| crystal | space group | system | theory | remark | result | measured |
|---|---|---|---|---|---|---|
| Cd2Hg4Se3Te3 | P3m1 | - | PBEsol | - | shear modulus (Hill average) 14.05 GPa; Young's modulus (Hill average) 38.24 GPa; elastic constant C11 69.34 GPa; elastic constant C12 36.51 GPa; elastic constant C13 31.66 GPa; elastic constant C33 73.51 GPa | - |
| Rb3VTe4 | I-43m | - | PET-OMAD-S (machine-learned potential) | - | elastic constant C11 25.49 GPa; elastic constant C12 4.08 GPa; elastic constant C44 -1.33 GPa | - |
| N3Ti4 | Cmmm | - | r2SCAN | - | density of states within about 0.2 eV of the Fermi level 0.511 states/eV per atom | - |
| BaGe2P2 | R-3m | - | LDA | doubtful: it includes the strain energy of another functional's geometry | formation energy -0.41 eV per atom | - |
| Po2Rb2Zn | Ibam | - | DD-RSH-CAM | - | calculated smallest direct gap 2.323 eV | - |
| C3F6 | P-1 | at 1 GPa | DD-r²SCANH | - | calculated band gap 9.78 eV | - |
| As5B6Sb | Cm | - | HSE06 | - | lattice constant a 17.82 Å; lattice constant b 3.428 Å; lattice constant c 5.945 Å; density 5.443 g/cm³; mean distance to the nearest neighbour 2.072 Å; β of the conventional cell 109.4 ° | - |
| β-quartz O2Si | - | - | PBEsol+D3(BJ) | - | calculated smallest direct gap 5.859 eV | O2Si (P42/mnm): optical gap = 8.75 eV (single crystal, 290 K, optical absorption threshold) |
| CoCuO4 | I4_1md | at 16 GPa | LDA | - | density of states within about 0.4 eV of the Fermi level 0.754 states/eV per atom; spin polarisation near the Fermi level -3.09 %; largest spin moment on one atom 0.744 μB | - |
| CuGaO2 | Fdd2 | - | PBEsol | - | lattice constant a 6.529 Å; lattice constant b 6.531 Å; lattice constant c 8.750 Å; density 5.883 g/cm³; mean distance to the nearest neighbour 1.917 Å | CuGaO2 (R-3m): density = 6.034 g/cm³ (X-ray) |
| Si | Pm-3m | - | WC | doubtful | mean Fermi velocity 13.03 10⁵ m/s | - |
| beta-HgI2 | - | - | GW (G₀W₀@PBE) | - | calculated band gap 3.23 eV | band gap = 2.39 eV (β) |
| Fe3CoNi4 | P4/mmm | - | SevenNet-l3i5 (machine-learned potential) | without LO-TO splitting | highest zone-center phonon 285 cm⁻¹ | - |
| BaRh2Sn | P6_3/mmc | -3% biaxial strain in the (10-10) plane | r²SCAN+SOC | - | density of states within about 0.2 eV of the Fermi level 0.623 states/eV per atom | - |
| wurtzite-stannite CdCu2GeS4 | - | +1.6% uniaxial strain along [001], other dimensions held | PET-OMAD-S (machine-learned potential) | - | energy relative to the unstrained cell 2.042 meV/atom; uniaxial stress, positive in tension 2.113 GPa | - |
| As6Mo2NbTa | Cm | at 6 GPa | r2SCAN | - | longest distance from Nb to its first shell of neighbours 2.631 Å; change in volume -5.312 % | - |